{"formula": "LaAu2ZnSn", "sg": "P4/nmm", "xc": "MACE-MPA-0 (machine-learned potential)", "remark": "doubtful: it relaxed to a cell whose proportions differ from the given one's by over 8%", "atomic volume [Å^3/atom]": 23.0}
{"formula": "Ag₂ZnSiSe₂Te₂", "sg": "C2", "xc": "HSE06", "formation energy per atom [eV per atom]": -0.36}
{"formula": "cubic AlN", "sg": "F4̄3m", "case": "at 6 GPa", "xc": "SevenNet-0 (machine-learned potential)", "atomic volume [Å^3/atom]": 10.4, "experimental value": "AlN (P63mc) at ambient pressure: volume = 10.43 Å³/atom (diffraction)"}
{"formula": "NaCuSe", "sg": "P63/mmc", "xc": "PBEsol", "atomic volume [Å^3/atom]": 19.8, "experimental value": "NaCuSe (P4/nmm): volume = 19.11 Å³/atom (diffraction)"}